{"compound": "MnP-type PdSi", "system": "uniaxial [001] strain of -3.6%", "method": "PET-OMat-S (machine-learned potential)", "remark": "without LO-TO splitting", "highest-frequency Γ mode without LO–TO splitting [cm⁻¹]": 374}
{"compound": "Na2YBiSe4", "space_group": "P2/m", "method": "DFT-PBEsol", "directionally averaged hole effective mass (harmonic mean) [m0]": 0.437, "shear modulus (VRH average) [GPa]": 23.92, "Young's modulus (Voigt–Reuss–Hill average) [GPa]": 59.63, "polycrystalline Poisson's ratio ν (Hill average)": 0.246, "vL (polycrystal) [km/s]": 3.652}
{"compound": "BaLaCu2Ge2", "space_group": "P-3m1", "method": "DFT-PBEsol", "bulk elastic modulus [GPa]": 66}
{"compound": "Cu₃Ge", "space_group": "No. 221", "method": "vdW-DF-cx", "mean density of states in a window of roughly ±0.4 eV centred on EF [states/eV per atom]": 0.302}
{"compound": "Pd5Ag3", "space_group": "Cmmm", "system": "+0.8% uniaxial strain along [010]", "method": "DFT (r2SCAN)", "mean density of states in a window of roughly ±0.2 eV centred on EF [states/eV per atom]": 0.730, "strain energy [meV atom⁻¹]": 0.169, "uniaxial stress (+ tensile, − compressive) [GPa]": 0.620}
{"compound": "NiTa2O6", "space_group": "P42/mnm", "measured": "volume = 11.33 Å³/atom (diffraction)", "method": "hybrid DFT (HSE06)", "volume [Å³/atom]": 11}
{"compound": "MoS₆SnW", "space_group": "No. 8", "system": "uniaxial [010] strain of +2%", "method": "rVV10", "computed VBM–CBM gap [eV]": 0.2}
{"compound": "C₂GeSc₆Si", "space_group": "No. 225", "system": "biaxially strained by +0.8% in the (001) plane", "method": "DFT (LDA)", "mean density of states in a window of roughly ±0.2 eV centred on EF [states/eV per atom]": 0.485}
{"compound": "MgHg6Se5Te2", "space_group": "R3m", "system": "-0.8% biaxial strain in the (0001) plane", "method": "DFT (r2SCAN)", "remark": "without LO-TO splitting", "highest-frequency Γ mode without LO–TO splitting [cm⁻¹]": 307}
{"compound": "Ca4PBiCl2", "space_group": "P2/m", "method": "DFT-PBEsol", "enthalpy of formation [eV atom⁻¹]": -1.5}
{"compound": "Ca₅P₈", "space_group": "No. 12", "method": "DFT-PBEsol", "remark": "doubtful", "average high-frequency dielectric constant": 10.13, "zero-frequency electronic refractive index (directional average)": 3.183}
{"compound": "BaGe₃Pd", "space_group": "No. 107", "system": "P = 2 GPa", "method": "DFT-PBEsol", "lowest zone-centre optic mode frequency (negative when imaginary) [cm⁻¹]": 100.9}
{"compound": "Ca₆S₈Ti", "space_group": "No. 225", "method": "DFT (r2SCAN)", "remark": "doubtful", "electron effective mass [m0]": 1.63}
{"compound": "Bi₂Cd₂Ra", "space_group": "No. 164", "method": "hybrid DFT (HSE06)", "mean density of states in a window of roughly ±0.2 eV centred on EF [states/eV per atom]": 0.049}
{"compound": "Hf₃O₈Sn", "space_group": "No. 215", "method": "DFT (LDA)", "volume [Å³/atom]": 11}
{"compound": "TiNbRu4Rh2Al4", "space_group": "C2/m", "method": "DFT (r2SCAN)", "mean Ti–neighbor distance (8 nearest neighbors) [Å]": 2.619, "mean Nb–neighbor distance (8 nearest neighbors) [Å]": 2.623}
{"compound": "GeTiV", "space_group": "No. 46", "method": "hybrid DFT (HSE06)", "computed VBM–CBM gap [eV]": 0.0}
{"compound": "Ru4CN2O", "space_group": "P2/m", "method": "DFT-PBEsol", "mean density of states in a window of roughly ±0.2 eV centred on EF [states/eV per atom]": 0.889}
{"compound": "SSc₄Se₃Te₂", "space_group": "No. 5", "method": "DFT-PBEsol", "volume [Å³/atom]": 25}
{"compound": "Al₂Se₅Zn₂", "space_group": "No. 164", "method": "HSE12s", "computed VBM–CBM gap [eV]": 1.3}
{"compound": "Nb5VMo2", "space_group": "C2", "method": "DFT-PBEsol", "remark": "without LO-TO splitting", "highest-frequency Γ mode without LO–TO splitting [cm⁻¹]": 250}
{"compound": "KNaS₂Zn", "space_group": "No. 15", "method": "DFT (r2SCAN)", "static relative permittivity": 11}
{"compound": "Hf₂N₂S", "space_group": "No. 164", "system": "P = 6 GPa", "method": "hybrid DFT (HSE06)", "computed VBM–CBM gap [eV]": 1.8}
{"compound": "PtRu", "space_group": "No. 123", "system": "under +4.5% shear between [100] and [001]", "method": "DFT-PBEsol", "computed VBM–CBM gap [eV]": 0.0}
{"compound": "WNb3C4", "space_group": "P-6m2", "method": "AM05", "volume [Å³/atom]": 11}
{"compound": "corundum-type Ir₂O₃", "method": "DFT (r2SCAN)", "directionally averaged hole effective mass (harmonic mean) [m0]": 4.731}
{"compound": "BCaIr₃", "space_group": "No. 221", "method": "r2SCAN+rVV10", "mean density of states in a window of roughly ±0.2 eV centred on EF [states/eV per atom]": 0.364}
{"compound": "N₂ScZr", "space_group": "No. 123", "method": "DFT (r2SCAN)", "lowest zone-centre optic mode frequency (negative when imaginary) [cm⁻¹]": 245.7}
{"compound": "anti-K2NiF4-type Bi₂Ca₄O", "method": "DFT-PBEsol", "shear modulus (VRH average) [GPa]": 31.33, "Young's modulus (Voigt–Reuss–Hill average) [GPa]": 77.54, "stiffness matrix element C11 [GPa]": 100.6, "stiffness matrix element C12 [GPa]": 25.37, "stiffness matrix element C13 [GPa]": 26.30}
{"compound": "C₃Ca₃Se", "space_group": "No. 65", "system": "uniaxially strained by +1.5% along [010], zero transverse strain", "method": "PET-MAD-S 1.6+D3(BJ) (machine-learned potential)", "remark": "without LO-TO splitting", "highest-frequency Γ mode without LO–TO splitting [cm⁻¹]": 1671}
{"compound": "AsMnOSc", "space_group": "No. 129", "method": "DFT-PBEsol", "volume [Å³/atom]": 14}
{"compound": "Au2SnSb", "space_group": "R-3m", "method": "DFT-PBEsol", "Debye temperature from elastic constants [K]": 142.8}